In the lab, SiO2 (C2/c) shows a volume of 17.22 Å³/atom (diffraction). When SiO2 (C2/c) is calculated with LDA, the atomic volume is 12.8 Å³ per atom.
When Ge4S2SeTe (Pmmm) is calculated with PBEsol (remark: doubtful), the atomic volume is 21.4 Å³ per atom.
As measured, ZrH (P42/mmc) has a volume of 13.01 Å³/atom (diffraction). When γ-ZrH is calculated with PBE, the atomic volume is 13.0 Å³ per atom.
In the lab, S (Fddd) shows a volume of 25.52 Å³/atom (diffraction). We ran PBE+D3(BJ) on S (Pmma) and found that its atomic volume is 18.4 Å³ per atom.
When Ta2V2TiC5 (I4/mmm) is calculated with r2SCAN, the atomic volume is 10.2 Å³ per atom.
When MnFePd3Ni3 (P-4m2) is calculated with PET-OMat-S (machine-learned potential), the atomic volume is 13.1 Å³ per atom.
In experiments on unstrained Sr2RuO4 (I4/mmm), the volume is 13.56 Å³/atom (diffraction). When K2NiF4-type Sr2RuO4 (-0.75% biaxial strain in the (001) plane) is calculated with MACE-MPA-0 (machine-learned potential), the atomic volume is 13.9 Å³ per atom.
We ran PBE on CdZnS2 (P3m1) and found that its atomic volume is 23.3 Å³ per atom.
We ran PBEsol on Ti3Co3Ge2Si (P-6) and found that its atomic volume is 13.0 Å³ per atom.
Experiment gives unstrained NaMnAs (P4/nmm) a volume of 20.87 Å³/atom (diffraction). We ran PBEsol on NaMnAs (P4/nmm) (-2.4% biaxial strain in the (110) plane) and found that its atomic volume is 18.3 Å³ per atom.
When Zn2SSe (P-4m2) is calculated with PET-OMat-S (machine-learned potential), the atomic volume is 21.9 Å³ per atom.
When GeSi3 (Pmn21) (+1.5% biaxial strain in the (001) plane) is calculated with LDA, the atomic volume is 20.7 Å³ per atom.
We ran r2SCAN on BaAl2TiO6 (R32) and found that its atomic volume is 10.8 Å³ per atom.
Measurements on unstrained Sn (Fd-3m) find a volume of 34.19 Å³/atom (diffraction). When diamond-cubic Sn (+0.5% biaxial strain in the (111) plane) is calculated with LDA, the atomic volume is 34.2 Å³ per atom.
When Sr2HfRuO6 (I4/m) (+2.4% uniaxial strain along [100]) is calculated with PBEsol, the atomic volume is 12.8 Å³ per atom.
We ran PBE on InGaPSb (Ima2) and found that its atomic volume is 28.1 Å³ per atom.